## orthorhombic La₂SeSCl₂ in Pmn2₁
DFT (LDA) results
remark: doubtful: it includes the strain energy of another functional's geometry
E_form: -2.39 eV per atom

## RuNi3Si8 in Pm-3m
GFN1-xTB (tight binding) results
lowest optical-branch frequency at the BZ center (negative for an imaginary mode): -79.52 1/cm

## hexagonal boron nitride in P6̄m2
GFN1-xTB (tight binding) results
mean atomic volume: 9.3 Å^3/atom
observed: BN (F-43m): volume = 5.91 Å³/atom (diffraction)

## tetragonal Cd₄SeTe₃ in I4̄2m
DFT (LDA) results
E_form: -0.40 eV per atom

## orthorhombic CoMo₃ in Immm, +0.5% uniaxial deformation along [001]
DFT-PBEsol results
average DOS within approximately ±0.2 eV of the Fermi level: 1.069 states/eV per atom
average vF: 3.448 10⁵ m/s
degree of spin polarisation around EF: -22.66 %
max. atomic spin moment ms: 1.107 Bohr magnetons
ΔE vs. the undeformed cell: 0.214 meV per atom
tension-positive uniaxial stress: 1.101 GPa

## monoclinic Ta₄CN₃ in Pm
rVV10 results
mean atomic volume: 12.3 Å^3/atom

## tetragonal CsKH₂I₄ in I422
M11-L results
electron effective mass m*: 0.46 m0

## trigonal ZrNbMo₄ in P3̄m1
HSEsol results
lowest optical-branch frequency at the BZ center (negative for an imaginary mode): 164.0 1/cm

## tetragonal ScAl₄N₅ in I4̄m2, -2.25% uniaxial deformation along [100]
DFT-r2SCAN results
theoretical E_gap: 2.97 eV
observed: Sc0.20Al0.80N (wurtzite, P63mc): band gap = 5.4 eV (film, optical absorption)

## trigonal VTi₂SiC₄ in P3m1
PET-OMat-S (machine-learned potential) results
mean atomic volume: 12.1 Å^3/atom

## rhombohedral Ti₂CAs in R3m
DFT-HSE06 results
E_form: -0.98 eV per atom

## orthorhombic SrRhO₃ in Imma
r²SCAN+D3(BJ)-ATM results
mean atomic volume: 12.1 Å^3/atom

## Pb3SnSeTe3 in P4/mmm, +3% biaxial strain in the (001) plane
DFT-r2SCAN results
ΔE vs. the undeformed cell: 21.14 meV per atom
mean in-plane stress (negative in compression): 3.143 GPa

## monoclinic Sc₂InGaS₆ in Pm
r²SCAN+D3(BJ) results
theoretical E_gap: 2.03 eV

## tetragonal Ba₂Au₂CoO₂Se₂ in I4/mmm
rVV10 results
average DOS within approximately ±0.2 eV of the Fermi level: 0.507 states/eV per atom
degree of spin polarisation around EF: -72.05 %
max. atomic spin moment ms: 1.957 Bohr magnetons

## rhombohedral Sn₂Ge₃ in R3̄m
DFT-HSE06 results
remark: doubtful
theoretical E_gap: 0.21 eV

## hexagonal YZr₃ in P6̄m2
r²SCAN+SOC results
E_form: 0.07 eV per atom

## monoclinic PbCdSn₂Se₄ in C2/m
DFT-PBEsol results
length of lattice vector a: 13.77 Å
cell length b: 4.196 Å
c: 7.289 Å
ρ_calc: 6.988 g/cm³
mean distance to the closest neighbouring atom: 2.893 Å
lattice angle β of the conventional cell: 100.0 deg

## Co4Ni4AsP3 in I4mm
MACE-MPA-0 (machine-learned potential) results
highest zone-center phonon frequency of the computed cell: 449.6 1/cm
enthalpy of mixing ΔH_mix from the P4/nmm end members CoNiP and CoNiAs: 5.369 meV per atom

## antiperovskite Y₃SnC
PET-OMAD-S (machine-learned potential) results
mean atomic volume: 22.6 Å^3/atom

## tetragonal HgZnSi₂P₄ in I4̄
HLE16 results
theoretical minimum vertical band gap: 2.307 eV

## trigonal KLaBaF₆ in P3
DFT-r2SCAN results
remark: doubtful
electron effective mass m*: 4.28 m0

## orthorhombic La₂Au₃Ga in Pmm2
DFT-HSE06 results
E_form: -0.85 eV per atom

## tetragonal Fe₂Pt₃ in I4/mmm, keeping the Fe₂Ni₃ lattice
MACE-MPA-0 (machine-learned potential) results
remark: without LO-TO splitting
ω_max(Γ): 386 1/cm